DFT results

[hybrid DFT (HSE06)] KZrPS5 in C2/m: calculated min. direct gap = 2.84 eV, bandgap calculated with spin–orbit coupling (SOC) = 2.68 eV
[r2SCAN+rVV10] Cs2NaAlBr6 in P-3m1: calculated min. direct gap = 3.82 eV
[DFT (r2SCAN)] SrSO4 in I41/a: calculated min. direct gap = 7.01 eV
[DFT (r2SCAN)] Rb4CeO4 in P-1: calculated min. direct gap = 2.30 eV
[hybrid DFT (HSE06)] Rb3CaMg2F9 in P-3m1: calculated min. direct gap = 9.43 eV, bandgap calculated with spin–orbit coupling (SOC) = 9.34 eV
[hybrid DFT (HSE06)] C4H12Cl9NW3 in P-3m1: calculated min. direct gap = 1.53 eV
[hybrid DFT (HSE06)] AgUCl6 in C2/m: calculated min. direct gap = 2.52 eV
[r2SCAN+rVV10] BaLaCuS3 in Pnma: calculated min. direct gap = 1.21 eV
[hybrid DFT (HSE06)] Cs3La2TbTe6 in C2/m (remark: 4f levels left out): calculated min. direct gap = 2.53 eV, bandgap calculated with spin–orbit coupling (SOC) = 1.83 eV, calculated smallest direct gap including spin–orbit coupling (SOC) = 2.41 eV
[hybrid DFT (HSE06)] K2LiSbBr6 in R-3: calculated min. direct gap = 3.56 eV, bandgap calculated with spin–orbit coupling (SOC) = 3.18 eV, calculated smallest direct gap including spin–orbit coupling (SOC) = 3.47 eV
[hybrid DFT (HSE06)] Cs2LiTlBi2 in Ibam: calculated min. direct gap = 0.22 eV, bandgap calculated with spin–orbit coupling (SOC) = 0.00 eV
[hybrid DFT (HSE06)] Bi2Te3 in Pnma: calculated min. direct gap = 0.98 eV, bandgap calculated with spin–orbit coupling (SOC) = 0.33 eV, calculated smallest direct gap including spin–orbit coupling (SOC) = 0.34 eV; vs observed: Bi2Te3 (R-3m): smallest direct gap = 0.18 eV; Bi2Te3 (rhombohedral): band gap = 0.15 eV (approximate)
[hybrid DFT (HSE06)] C14H9LaN2O10 in P-1: calculated min. direct gap = 3.54 eV, bandgap calculated with spin–orbit coupling (SOC) = 3.40 eV
[hybrid DFT (HSE06)] Ca2Fe2N3 in C2/m: calculated min. direct gap = 1.59 eV
[hybrid DFT (HSE06)] ZnPtTeO6 in P42nm: calculated min. direct gap = 2.21 eV, bandgap calculated with spin–orbit coupling (SOC) = 2.25 eV, calculated smallest direct gap including spin–orbit coupling (SOC) = 2.29 eV
[r2SCAN+rVV10] C4H3BrN2O in P21/c: calculated min. direct gap = 2.56 eV
[hybrid DFT (HSE06)] C10H8I3N2Sb in P-1: calculated min. direct gap = 2.34 eV, bandgap calculated with spin–orbit coupling (SOC) = 2.15 eV, calculated smallest direct gap including spin–orbit coupling (SOC) = 2.21 eV
[hybrid DFT (HSE06)] Sr2AcPaSb4 in P2/m: calculated min. direct gap = 0.55 eV, bandgap calculated with spin–orbit coupling (SOC) = 0.36 eV, calculated smallest direct gap including spin–orbit coupling (SOC) = 0.36 eV
[hybrid DFT (HSE06)] HfTiSnO6 in P42nm: calculated min. direct gap = 3.70 eV, bandgap calculated with spin–orbit coupling (SOC) = 3.71 eV, calculated smallest direct gap including spin–orbit coupling (SOC) = 3.71 eV
[hybrid DFT (HSE06)] GaTaO4 in Cmmm: calculated min. direct gap = 3.63 eV, bandgap calculated with spin–orbit coupling (SOC) = 3.64 eV, calculated smallest direct gap including spin–orbit coupling (SOC) = 3.64 eV; vs observed: GaTaO4 (P2/c): band gap = 4.61 eV (powder, diffuse reflectance)
[hybrid DFT (HSE06)] In2MoO4(TeO3)2 in P21/c: calculated min. direct gap = 3.99 eV, bandgap calculated with spin–orbit coupling (SOC) = 3.91 eV, calculated smallest direct gap including spin–orbit coupling (SOC) = 3.98 eV
[hybrid DFT (HSE06)] Na2LiCrBr6 in R3: calculated min. direct gap = 3.39 eV
[r2SCAN+rVV10] Cs3As2Br6Cl3 in P-3m1: calculated min. direct gap = 2.22 eV
[r2SCAN+U] Pb2NiNpO8 in Cmmm: calculated min. direct gap = 1.73 eV, bandgap calculated with spin–orbit coupling (SOC) = 1.41 eV
[DFT (r2SCAN)] ordered Cs0.5Na0.5ClO4 in R-3m: calculated min. direct gap = 6.61 eV
[hybrid DFT (HSE06)] TlYP2Se6 in P21: calculated min. direct gap = 2.34 eV, bandgap calculated with spin–orbit coupling (SOC) = 2.05 eV, calculated smallest direct gap including spin–orbit coupling (SOC) = 2.29 eV
[hybrid DFT (HSE06)] PrNdH2I4 in P-6m2 (remark: 4f levels left out): calculated min. direct gap = 3.89 eV, bandgap calculated with spin–orbit coupling (SOC) = 3.49 eV, calculated smallest direct gap including spin–orbit coupling (SOC) = 3.76 eV
[hybrid DFT (HSE06)] C4H6N4O in P21/c: calculated min. direct gap = 4.69 eV, bandgap calculated with spin–orbit coupling (SOC) = 4.61 eV
[hybrid DFT (HSE06)] GaTeSe2 in Pm: calculated min. direct gap = 1.30 eV, bandgap calculated with spin–orbit coupling (SOC) = 1.25 eV, calculated smallest direct gap including spin–orbit coupling (SOC) = 1.25 eV
[hybrid DFT (HSE06)] Y2V3O9 in P21: calculated min. direct gap = 2.09 eV
[hybrid DFT (HSE06)] Fr2Te in Fm-3m: calculated min. direct gap = 2.66 eV, bandgap calculated with spin–orbit coupling (SOC) = 2.01 eV, calculated smallest direct gap including spin–orbit coupling (SOC) = 2.43 eV
[hybrid DFT (HSE06)] BiInTe3 in P21/m: calculated min. direct gap = 0.72 eV, bandgap calculated with spin–orbit coupling (SOC) = 0.23 eV, calculated smallest direct gap including spin–orbit coupling (SOC) = 0.30 eV